{"formula": "zinc-blende BP", "case": "sodium dopant on a boron site", "xc": "DD-RSH-CAM", "remark": "not converged with the cell's size", "zero-phonon line energy E_ZPL for capture of an electron by the defect with charge +1 [eV]": 1.37, "relaxation energy E_rel (electron capture, initial charge +1) [eV]": 0.10, "mean phonon energy ħω for electron capture at q = +1 [meV]": 68, "lower limit of the Huang-Rhys parameter for electron capture at q = +1": 1.5, "classical nonradiative multiphonon (NMP) barrier for electron capture in charge state +1 [eV]": 3.98, "PL band maximum ħω_max for radiative capture of a CBM electron in charge state +1 [eV]": 1.27}
{"formula": "Gd,F-codoped polar orthorhombic Hf0.5Zr0.5O2 (Pca2₁) with Gd on 3.12% of cation sites and F on 1.56% of anion sites", "case": "stress-free, one quasi-random Zr16Hf15GdO63F cell", "xc": "DFT (PBEsol)", "remark": "not checked against measurements", "Hill bulk modulus, BH [GPa]": 211, "polycrystalline shear modulus in the Hill approximation [GPa]": 105}
{"formula": "gas-phase dissociative electron attachment e⁻ + ScHEt2 → ScHEt⁻ + C2H5", "xc": "CCSD(T)//ωB97X-D3(BJ)", "remark": "not checked against measurements", "thermochemical threshold at 0 K [eV]": 2.21}
{"formula": "hexagonal YCuSi", "sg": "P6_3/mmc, #194", "case": "r2SCAN structure", "xc": "HSE06 + Boltzmann transport with a constant mean free path", "remark": "not checked against measurements", "[ρ(B) − ρ(0)]/ρ(0) (orbital, B ⊥ J, mean of three axes, Bλ = 100 T nm) [%]": 1.8, "[ρ(B) − ρ(0)]/ρ(0) (orbital, B ⊥ J, mean of three axes, Bλ = 1000 T nm) [%]": 69, "longitudinal orbital magnetoresistance Δρ/ρ at Bℓ = 100 T nm, averaged over three axes [%]": 0.31, "longitudinal orbital magnetoresistance Δρ/ρ at Bℓ = 1000 T nm, averaged over three axes [%]": 6.3}
{"formula": "the gas-phase dissociation SiMe(OEt)2 → SiMe(OEt) + OEt", "xc": "B2GP-PLYP-D3(BJ)//ωB97X-D3(BJ)", "remark": "not checked against measurements; a structure keeps a stray imaginary mode", "0 K bond dissociation energy [eV]": 3.38}
{"formula": "trigonal Ta2N", "sg": "P-31m, #162", "experimental value": "a = 5.285, c = 4.919 Å", "xc": "DFT (r2SCAN)", "unit cell dimension a [Å]": 5.297, "c-axis lattice parameter [Å]": 4.936}
{"formula": "cuprite (Cu2O)", "case": "hydrogen at an interstitial site, in its lowest form at each charge", "xc": "HSEsol", "remark": "the supercell may bias an open shell's anisotropy; not checked against measurements", "biaxial strain coefficient of the defect formation energy ((001) plane, tensile positive), lowest value over all orientations, charge state 0 [meV/%]": -21, "maximum dE_f/dε over defect orientations for biaxial tensile strain in the (001) plane, charge state 0 [meV/%]": 29, "minimum ∂E_form/∂ε over orientations, uniaxial tension along [110] with lateral relaxation, charge state 0 [meV/%]": -6, "strain derivative of the defect formation energy for uniaxial stress along [110] (tensile strain positive), charge state 0, maximum over defect orientations [meV/%]": 9}
{"formula": "rutile TiO2 with 1 Al for Ti and 1 Ta for Ti in 8 formula units", "case": "lowest arrangement found, (101) film clamped to the lattice of MoO2, space group P1, the ideal rutile cell's axes, single domain at 0 K and fixed strain", "xc": "r2SCAN+rVV10 with PBEsol's Born charges and ε∞", "remark": "this method missed its lab check; for one orientation of the dopants; the cell is polar, so this may be a frozen ferroelectric's response; r2SCAN+rVV10 missed a lab check of how strain shifts anatase's soft mode; undoped rutile TiO2 comes out much too soft", "electric-field-induced polarisation at 1 MV/cm along the softer of the two film-normal directions [μC cm⁻²]": 9.33, "electrostatic energy density stored at 1 MV/cm in the dielectrically softer direction along the film normal [J/cm³]": 4.14}
{"formula": "HfO2/SiO2 on Si(001)", "case": "O atom (bonded to 1 Si at 1.66 Å and 1 Hf at 1.99 Å with an angle of 130°; 2.7 Å from the defect's centre; 2.6 Å into the amorphous SiO2 from the SiO2/HfO2 interface nearest the channel's lower face) at an O vacancy (charge 0; 2.2 Å into the amorphous SiO2 from the Si/SiO2 interface at the channel's lower face) in a stack", "xc": "hybrid DFT (HSE06)", "remark": "one small model of the interface", "ground-state IAO charge of O [e]": -0.85}
{"formula": "tetragonal CaCo2Si2", "sg": "I4/mmm, #139", "case": "r2SCAN structure", "xc": "DFT (r2SCAN)", "ballistic-limit conductance per cross-sectional area, current crossing the (001) plane [×10¹⁵ S/m²]": 0.543, "ballistic-limit conductance per cross-sectional area, current crossing the (100) plane [×10¹⁵ S/m²]": 0.425, "ballistic-limit conductance per cross-sectional area, current crossing the (110) plane [×10¹⁵ S/m²]": 0.416, "ballistic-limit conductance per cross-sectional area, current crossing the (101) plane [×10¹⁵ S/m²]": 0.449, "ballistic-limit conductance per cross-sectional area, current crossing the (111) plane [×10¹⁵ S/m²]": 0.424}
{"formula": "isolated neutral Cl–Bi atom pair", "case": "lowest electronic state found, relative to the separate atoms", "xc": "scalar-relativistic PBE0", "remark": "not checked against measurements; lacks spin-orbit coupling, which matters here", "energy relative to the separated atoms at R = 1 Å [eV]": 176.7, "energy relative to the separated atoms at R = 1.1 Å [eV]": 118.4, "energy relative to the separated atoms at R = 1.2 Å [eV]": 79.91, "energy relative to the separated atoms at R = 1.3 Å [eV]": 53.57, "energy relative to the separated atoms at R = 1.4 Å [eV]": 35.29, "energy relative to the separated atoms at R = 1.5 Å [eV]": 22.57}
{"formula": "AlMe3 adsorbed on bare Ti(0001)", "case": "coverage 0.84 per nm², intact", "xc": "rev-vdW-DF2", "remark": "the same calculation in r2SCAN+rVV10 missed its lab check; the program warned about an electronic state; counts from the monomer, though the vapour can be largely dimers; at best metastable, as a reacted form is lower in r2SCAN+rVV10", "electronic adsorption energy ΔE_ads, exothermic negative [eV]": -2.50}
{"formula": "hydrolysis of the Si–N bond in the silicon nitride cluster model Si(NHSiH3)2(NH2)-NH2 by water in aqueous solution", "case": "3 further explicit waters, in pure water, associative path", "xc": "LC-ωPBE-D3(BJ)/SMD//B3LYP-D4", "remark": "this method missed its lab check; ωB97M-V's Si-N barriers are far below those from measured etch rates", "ΔG‡ at 25 °C (maximum rise in G from the reactants or any prior minimum) [kJ mol⁻¹]": 76.8, "log10 of the Eyring rate constant per bond (s⁻¹) in pure water at 25 °C": -0.7}
{"formula": "Hf(OMe)4 adsorbed on amorphous SiO2 with 2.1 OSiMe3 and 2.1 OH per nm²", "case": "coverage 0.69 per nm², reacted: HfC4H13O4 (with H from the surface, on O)", "xc": "HSE06-D3//r2SCAN+rVV10", "remark": "not checked against measurements; one small patch, and a learned potential made the glass; counts from the monomer, though the vapour can be largely dimers; the surface is metastable, as it has a lower form; other products may be lower", "adsorption energy with surface reaction, referenced to the gas-phase molecule (exothermic negative) [eV]": -1.50}
{"formula": "V", "sg": "Im-3m", "case": "N migration by the interstitial mechanism, under 1 bar of N2, as if the solution stayed dilute and no compound formed", "xc": "r2SCAN + harmonic transition-state theory", "remark": "this method missed its lab check on diffusivities; run without spin, though r2SCAN would give the crystal moments; beyond the dilute limit, so only a formal value", "log₁₀ of the permeability Φ (atoms m⁻¹ s⁻¹) at 100 °C": 42.2, "log₁₀ of the permeability Φ (atoms m⁻¹ s⁻¹) at 400 °C": 31.4, "log₁₀ of the permeability Φ (atoms m⁻¹ s⁻¹) at 800 °C": 26.5}
{"formula": "amorphous Al2O3 with 7.2 F atoms/nm²", "case": "surface Al atom (bonded to 3 O and F, and to F of the adsorbate; 3.0 Å below the adsorbate-free surface's top heavy atom) beside reacted HF (split into F (on Al) and H (on O)), coverage 0.90 per nm²", "xc": "PBEsol ΔSCF on r2SCAN+rVV10 geometries", "remark": "its lab check passed, but had no case like this; one small patch, and a learned potential made the glass; the surface is metastable, as it has a lower form; other products may be lower", "Al 2p3/2 core-level shift with respect to the substrate line [eV]": 0.36}